DFT results

Calculations on strontium molybdate(VI) [#141] (on the lattice of BaMoO4) with r²SCAN yield a theoretical band gap of 4.35 eV. Calculations on AgGeInO4 [#82] with DD-RSH-CAM yield a theoretical band gap of 3.84 eV. With LDA, we obtain for MnNi7 [Fm-3m] (-2.25% biaxial strain in the (001) plane) a theoretical band gap of 0.00 eV. Calculations on OsSb4Si4 [#1] with HSE yield a theoretical band gap of 1.54 eV. With r²SCAN, we obtain for HfLa2O6Sr [#146] a theoretical band gap of 4.72 eV. Calculations on lithia [#136] with ωB97X yield a theoretical band gap of 10.03 eV. In experiments on Li2O (Fm-3m), the band gap is 8.0 eV. With HSEsol, we obtain for CuTl5Y [#123] a theoretical band gap of 0.00 eV. With HISS+SOC, we obtain for N2SeTh2 [#164] (+1% uniaxial strain along [1-100]) a theoretical band gap of 2.75 eV. Calculations on ordered Ba0.5Sr0.5Te [#123] with HSE yield a theoretical band gap of 2.40 eV. Calculations on AsKLiRb [#11] with HSE yield a theoretical band gap of 1.27 eV. With r2SCAN0, we obtain for BiCs2LaS4 [#10] a theoretical band gap of 3.39 eV. Calculations on CoZnI3Br [P1] with SCAN0 yield a theoretical band gap of 4.42 eV.